## Ag₂CdSnS₂Se₂ [Fmm2]
HSE06 results
V/N: 26.5 Å3/atom

## Sc₂CuSi₂ [P4/mbm]
MS0 results
V/N: 16.6 Å3/atom

## zinc-blende GaP
PET-OMAD-S+D3(BJ) (machine-learned potential) results
V/N: 19.5 Å3/atom
measured: volume 20.24 Å³/atom (diffraction)

## SnCdHg3S5 [R3m]
LDA results
V/N: 25.9 Å3/atom

## MnGa₄ [Im3̄m]
LDA results
V/N: 16.3 Å3/atom

## Nb2B [R3m]
PBEsol results
V/N: 13.9 Å3/atom

## EuIrGe₂ [R3̄m]
MACE-MPA-0 (machine-learned potential) results
V/N: 20.6 Å3/atom

## Ca₃PbO₅ [P4̄3m]
r²SCAN+rVV10 results
V/N: 16.2 Å3/atom

## MgCuAl [Imma], at 15 GPa
PBEsol results
V/N: 13.6 Å3/atom

## SrTa₂S₄O₂ [C2]
rMS-RPBEl results
V/N: 21.7 Å3/atom

## CaY2O4 [Cmcm]
MACE-MPA-0+D3(BJ) (machine-learned potential) results
V/N: 14.2 Å3/atom

## gamma-Mg₂SiO₄
SOGGA11 results
V/N: 9.6 Å3/atom
measured: volume 9.36 Å³/atom (diffraction)

## ordered Mg₀.₅Zn₀.₅TlF₃ [Fm3̄m]
HSE06 results
V/N: 14.1 Å3/atom

## CaMgLaGa [F4̄3m]
vdW-DF-C09 results
V/N: 26.9 Å3/atom

## ZnAlAsS [R3m]
PBEsol+D3(BJ) results
V/N: 20.5 Å3/atom

## WZnAl₂ [Fmmm]
PET-OMat-S (machine-learned potential) results
V/N: 14.9 Å3/atom

## TiVN [P3m1]
r²SCAN+SOC results
V/N: 11.3 Å3/atom

## K₆OPo₂ [P3̄m1]
r²SCAN+D3(BJ)-ATM results
V/N: 33.5 Å3/atom

## KAgZrF₆ [P312], at 5 GPa
PBEsol results
V/N: 15.6 Å3/atom

## In₅GaP₆ [P3m1]
PBEsol results
V/N: 24.5 Å3/atom

## Ga₂PBi [I4̄2d]
PBEsol+D3(BJ) results
V/N: 24.6 Å3/atom

## MgHg5Se4Te2 [P3m1]
HISS results
V/N: 30.4 Å3/atom

## ordered Mg₀.₂₅Hg₀.₇₅Se₀.₇₅Te₀.₂₅ [P3m1]
PBEsol results
V/N: 29.6 Å3/atom

## ordered Ta₀.₅Nb₀.₅BiO₅ [Amm2]
LDA results
V/N: 17.8 Å3/atom